Crystal; Space group; Case; Functional; Remark; Result; measured
B-Ta2O5; C2/c; -0.5% biaxial strain in the (001) plane; GGA-PBEsol; -; theoretical Eg^dir 3.398 eV; unstrained Ta2O5 (Amm2): band gap = 4.0 eV (powder, diffuse reflectance)
In4NPAs2; P3m1; +3% biaxial strain in the (10-10) plane, other dimensions held; DFT-LDA; -; density of states within about 0.2 eV of the Fermi energy 0.123 states/eV per atom; -
L10 FePt; P4/mmm; +3% uniaxial strain along [100]; HSE12s; doubtful; strain energy 5.916 meV/atom; -
InTlCs₂I₄; P2/m; -; r²SCAN; -; cell volume per atom 51 Å3/atom; -
Cu₂ScCaSi₂; P3̄m1; lattice parameters set to CaScCu₂Ge₂ values; r²SCAN; without LO-TO splitting; top zone-centre optical mode 310 cm-1; -
Ti3Mg2; R-3m; -1.6% biaxial strain in the (0001) plane; MACE-MPA-0 (machine-learned potential); without LO-TO splitting; top zone-centre optical mode 280 cm-1; -
Al₃YO₆; R3; +2.25% uniaxial strain parallel to [0001]; HSE; -; "theoretical Eg^dir 7.071 eV; strain energy 4.363 meV/atom; longitudinal stress in uniaxial tension (+) or compression (−) 6.494 GPa"; -
Li₂RbAs; R3m; -; r²SCAN; doubtful; directional harmonic mean hole mass ⟨1/mh*⟩⁻¹ 0.541 m_e; -
hexagonal close-packed elemental lead; -; initial structure: hcp; r²SCAN; -; "density of states within about 0.2 eV of the Fermi energy 0.531 states/eV per atom; Fermi-surface average of vF 12.08 10⁵ m/s; GH 11.15 GPa; Young's modulus E in the Hill approximation 30.88 GPa; Hill-averaged Poisson ratio 0.385; longitudinal wave speed cL in a polycrystal 2.314 km s⁻¹"; "Pb (Fm-3m): shear modulus = 5.4 GPa (approximate), Young's modulus = 16 GPa (thin rod), longitudinal speed of sound = 2.2 km/s (isotropic); Pb (fcc, Fm-3m): Poisson's ratio = 0.44 (298 K)"
InNa₄I₅; Immm; -; r²SCAN; -; formation energy -1.4 eV/atom; -
AgLi₃Pd₄Zr₄; Imm2; -; r2SCAN+SOC; doubtful: it includes the strain energy of another functional's geometry; enthalpy of mixing ΔH_mix from the I4mm end members ZrPdAg and ZrPdLi -11.82 meV/atom; -
Co₂MnVTa₂; C2/m; -; rVV10; doubtful: it includes the strain energy of another functional's geometry; formation energy -0.3 eV/atom; -
In₄As₃Bi; Amm2; -; PET-MAD-S 1.6 (machine-learned potential); -; cell volume per atom 31 Å3/atom; -
V₃Ta₂HfC₆; P4/mmm; -; PET-MAD-S 1.6 (machine-learned potential); -; "GH 152.3 GPa; Young's modulus E in the Hill approximation 381.0 GPa; stiffness matrix element C11 476.4 GPa; stiffness matrix element C12 215.7 GPa; stiffness matrix element C13 84.93 GPa; stiffness matrix element C33 569.4 GPa"; -
CdNa₂GeS₄; I4̄2m; -; GGA-PBEsol; -; Debye temperature ΘD from the average sound velocity 234.8 K; -
ZnAuPt; I4mm; -; GGA-PBEsol; -; "stiffness matrix element C13 170.7 GPa; stiffness matrix element C33 202.9 GPa; stiffness matrix element C44 62.98 GPa; unscreened plasma energy averaged over polarisation directions 7.105 eV; ab-plane unscreened plasma frequency 6.935 eV; Drude plasma energy ħω_p along the c axis 7.432 eV"; -
SrMgRh2N2; P4/mmm; -; AM05; -; density of states within about 0.2 eV of the Fermi energy 0.465 states/eV per atom; -
Cu2InScO4; P2/m; -; GGA-PBEsol; -; bulk elastic modulus 139 GPa; -
Sn₂Te; P6₃/mmc; lattice parameters set to Pt₂Te values; r²SCAN; -; "density of states within about 0.2 eV of the Fermi energy 0.449 states/eV per atom; unscreened plasma energy averaged over polarisation directions 9.304 eV; ab-plane unscreened plasma frequency 8.583 eV; Drude plasma energy ħω_p along the c axis 10.60 eV; direction-averaged ρλ 7.593 10⁻¹⁶ Ω m²; resistivity–mean free path product in the basal plane 8.517 10⁻¹⁶ Ω m²"; -
TaAlC2; P4/mmm; -; r²SCAN; -; formation energy -0.2 eV/atom; -
LaSc2Zn; P4/mmm; -; MS-PBEl; -; density of states within about 0.2 eV of the Fermi energy 1.212 states/eV per atom; -
AlPdNiMg; I4/mmm; -; PET-OMat-S (machine-learned potential); -; "vt (polycrystal) 2.487 km s⁻¹; Debye temperature ΘD from the average sound velocity 342.7 K"; -
SnAlNaTeSe₃; P1; -; PET-OMat-S (machine-learned potential); -; "GH 8.26 GPa; Young's modulus E in the Hill approximation 21.27 GPa; maximum phonon frequency at Γ (simulation cell) 360.0 cm-1; enthalpy of mixing ΔH_mix from the I4̄ end members NaAlSnSe₄ and NaAlSnTe₄ 1.237 meV/atom; Hill-averaged Poisson ratio 0.288; longitudinal wave speed cL in a polycrystal 2.684 km s⁻¹"; -
PbMgF₆; Fm3̄m; -; mBEEF; -; formation energy -2.7 eV/atom; -
PdNaCsH₂; I4mm; -; r²SCAN; -; "length of lattice vector a 3.939 Å; lattice constant c 14.50 Å; density ρ 3.904 g/cc; average nearest-neighbor distance 2.158 Å; smallest first-neighbour distance of hydrogen 1.662 Å; maximum first-shell H–neighbour separation r_max 1.683 Å"; -
SnZnAu₂SeTe₃; Cm; -; GGA-PBEsol; -; Debye temperature ΘD from the average sound velocity 153.4 K; -
Cs₂TeCl₄I₂; I4/m; -; LAK; doubtful: it includes the strain energy of another functional's geometry; formation energy -1.4 eV/atom; -
BiNaK₂; P6₃/mmc; -; HSE; -; "length of lattice vector a 5.726 Å; lattice constant c 11.22 Å; density ρ 3.231 g/cc; average nearest-neighbor distance 3.496 Å; smallest first-neighbour distance of potassium 3.685 Å; maximum first-shell K–neighbour separation r_max 3.827 Å"; -
alpha-PbO2-type tin(IV) oxide; -; +5.4% [010]/[100] shear strain; HSE; -; theoretical Eg 3.1 eV; SnO2 (Pbcn): band gap = 3.74 eV (film, optical transmission)
Ga₂Ag₂LaSr; P3̄m1; -; HSE; doubtful: it relaxed to a cell whose proportions differ from the given one's by over 8%; "stiffness matrix element C33 54.52 GPa; stiffness matrix element C44 15.76 GPa; Hill-averaged Poisson ratio 0.309; longitudinal wave speed cL in a polycrystal 3.363 km s⁻¹; vt (polycrystal) 1.766 km s⁻¹; Debye temperature ΘD from the average sound velocity 200.1 K"; -
Zn₃Co₆Mo₂Cr; Cmmm; -; SevenNet-l3i5 (machine-learned potential); -; softest optical mode frequency at q = 0 (negative if unstable) 85.00 cm-1; -
Ca₃PN₃; P4/mmm; lattice parameters set to Ca₃BN₃ values; rSCAN; -; density of states within about 0.2 eV of the Fermi energy 0.410 states/eV per atom; -